PBEsol gives rhombohedral ordered CdS0.2Te0.8 (R3m) ([1-100] axis strained uniaxially by +1.6%) (remark: without LO-TO splitting) a highest zone-center phonon frequency of 265 cm-1.
PBEsol gives LiCuGa2Se2S2 (C2) (-2.4% biaxial strain in the (010) plane) (remark: without LO-TO splitting) a highest zone-center phonon frequency of 437 cm-1.
PBEsol predicts that tetragonal Cs2CaI4 (I4/mmm) ((001)-plane biaxial strain: +0.8%) (remark: without LO-TO splitting) has a highest zone-center phonon frequency of 183 cm-1.
PET-MAD-S 1.6 (machine-learned potential) gives tetragonal Sc2P (P4/nmm) (remark: without LO-TO splitting) a highest zone-center phonon frequency of 324 cm-1.
PET-OMat-S (machine-learned potential) predicts that tetragonal Ir2FeNi (I-4m2) (remark: without LO-TO splitting) has a highest zone-center phonon frequency of 224 cm-1.
r2SCAN+D3(BJ) predicts that Ca2Al2Se5 (P-3m1) (remark: without LO-TO splitting) has a highest zone-center phonon frequency of 476 cm-1.
PBEsol gives orthorhombic BaAg2GaSn (Imm2) (remark: without LO-TO splitting) a highest zone-center phonon frequency of 184 cm-1.
HSE06 gives cubic MnPd2Pb (Fm-3m) (lattice parameters set to MnPd2Sn values) (remark: without LO-TO splitting) a highest zone-center phonon frequency of 181 cm-1.
rVV10 predicts that trigonal Zr3S4Te2 (P3m1) (remark: without LO-TO splitting) has a highest zone-center phonon frequency of 309 cm-1.
PBEsol gives B19 MoIr (Pmma) (+2% biaxial strain in the (001) plane) (remark: doubtful: differences from other cells or methods may come from unequal k-meshes, smearings or other settings; without LO-TO splitting) a highest zone-center phonon frequency of 224 cm-1.
PBEsol+D3(BJ) gives hexagonal SrCaNI (P-6m2) (remark: without LO-TO splitting) a highest zone-center phonon frequency of 463 cm-1.
PBEsol predicts that orthorhombic Sc4As3S (Cmmm) (remark: without LO-TO splitting) has a highest zone-center phonon frequency of 286 cm-1.
r2SCAN predicts that rhombohedral Al7As2Sb5 (R3m) (uniaxial [11-20] strain of +2%, laterally clamped) (remark: without LO-TO splitting) has a highest zone-center phonon frequency of 360 cm-1.
PBEsol predicts that tetragonal TiNiSi2 (P4/nmm) (remark: without LO-TO splitting) has a highest zone-center phonon frequency of 394 cm-1.
r2SCAN predicts that trigonal AgAlS2 (P3m1) (remark: without LO-TO splitting) has a highest zone-center phonon frequency of 445 cm-1.
PBEsol gives Hf2Sn (Cmmm) (remark: without LO-TO splitting) a highest zone-center phonon frequency of 178 cm-1.
r2SCAN gives rhombohedral MoB3 (R-3m) ((0001)-plane biaxial strain: +2.4%) (remark: without LO-TO splitting) a highest zone-center phonon frequency of 867 cm-1.
PET-OMat-S (machine-learned potential) predicts that In3Ge (I4/mmm) (remark: doubtful: it relaxed to a cell whose proportions differ from the given one's by over 8%; without LO-TO splitting) has a highest zone-center phonon frequency of 108 cm-1.
PBEsol predicts that rhombohedral CsIO3 (R3m) (remark: without LO-TO splitting) has a highest zone-center phonon frequency of 727 cm-1.
r2SCAN+D3(BJ) predicts that C2CdN2S2 (P21/c) (remark: without LO-TO splitting) has a highest zone-center phonon frequency of 2174 cm-1.
r2SCAN+D3(BJ) gives 1T-NbSe2 (shear strain of +1.8% between the [11-20] and [0001] directions) (remark: without LO-TO splitting) a highest zone-center phonon frequency of 311 cm-1.
SevenNet-l3i5 (machine-learned potential) gives monoclinic LaIn2BiTe4 (P2/m) ((001)-plane biaxial strain: +3.6%) (remark: without LO-TO splitting) a highest zone-center phonon frequency of 105 cm-1.
GAM gives orthorhombic ZrGeO4 (Cmmm) ((001)-plane biaxial strain: -3%) (remark: without LO-TO splitting) a highest zone-center phonon frequency of 795 cm-1. Experimentally, unstrained ZrGeO4 (I41/a) has a highest zone-centre phonon of 802 cm⁻¹ (powder, Raman spectroscopy).
HSE06 predicts that cubic NbCoPb (F-43m) (lattice parameters set to NbIrPb values) (remark: without LO-TO splitting) has a highest zone-center phonon frequency of 201 cm-1.